Computed values

rhombohedral AuMnAg2Br6 (R3) by HSE06 -> largest magnitude of the magnetisation integrated over one Mn-centred atomic sphere 4.49 μ_B, largest magnitude of the magnetisation integrated over one Ag-centred atomic sphere 0.16 μ_B, largest magnitude of the magnetisation integrated over one Au-centred atomic sphere 0.10 μ_B
trigonal PdYTeO6 (P-31c) by HSE06 -> largest magnitude of the magnetisation integrated over one Pd-centred atomic sphere 0.58 μ_B
monoclinic Li2O2Br2 (C2/m) by HSE06 -> largest magnitude of the magnetisation integrated over one O-centred atomic sphere 0.56 μ_B
monoclinic WAcO4 (C2/c) by HSE06 -> largest magnitude of the magnetisation integrated over one W-centred atomic sphere 0.37 μ_B
rhombohedral MnNiCa3O6 (R-3c) by HSE06 -> largest magnitude of the magnetisation integrated over one Mn-centred atomic sphere 2.61 μ_B, largest magnitude of the magnetisation integrated over one Ni-centred atomic sphere 1.68 μ_B [expt.: ordered moment = 2.2 μB (for Mn, neutron powder diffraction), ordered moment = 1.4 μB (for Ni, neutron powder diffraction)]
tetragonal MoSnMnO6 (P42nm) by HSE06 -> largest magnitude of the magnetisation integrated over one Mn-centred atomic sphere 3.44 μ_B, largest magnitude of the magnetisation integrated over one Mo-centred atomic sphere 0.53 μ_B
monoclinic NiTl2Cl2F2 (C2/m) by HSE06 -> largest magnitude of the magnetisation integrated over one Ni-centred atomic sphere 1.68 μ_B
SrCdMn2Cl8 (P2/m) by HSE06 -> largest magnitude of the magnetisation integrated over one Mn-centred atomic sphere 4.51 μ_B
trigonal IrCoPrO6 (P312) by HSE06 (remark: 4f moments left out) -> largest magnitude of the magnetisation integrated over one Ir-centred atomic sphere 1.18 μ_B, largest magnitude of the magnetisation integrated over one O-centred atomic sphere 0.18 μ_B
monoclinic LaK3F7 (Cm) by HSE06 -> largest magnitude of the magnetisation integrated over one F-centred atomic sphere 0.28 μ_B
monoclinic FeNiSi2O6 (C2/c) by HSE06 -> largest magnitude of the magnetisation integrated over one Fe-centred atomic sphere 3.40 μ_B, largest magnitude of the magnetisation integrated over one Ni-centred atomic sphere 1.73 μ_B
orthorhombic WCr2BiO8 (Cmmm) by HSE06 -> largest magnitude of the magnetisation integrated over one Cr-centred atomic sphere 2.45 μ_B
VSbF2 (C2/m) by HSE06 -> largest magnitude of the magnetisation integrated over one V-centred atomic sphere 2.26 μ_B
cubic Pt3Sr2O9 (I23) by HSE06 -> largest magnitude of the magnetisation integrated over one Pt-centred atomic sphere 0.27 μ_B, largest magnitude of the magnetisation integrated over one O-centred atomic sphere 0.12 μ_B
pentlandite-type RhCo8S8 by HSE06 -> largest magnitude of the magnetisation integrated over one Co-centred atomic sphere 1.99 μ_B, largest magnitude of the magnetisation integrated over one S-centred atomic sphere 0.12 μ_B
Li2MnUCl8 (P2/m) by HSE06 -> largest magnitude of the magnetisation integrated over one Mn-centred atomic sphere 4.45 μ_B, largest magnitude of the magnetisation integrated over one U-centred atomic sphere 1.84 μ_B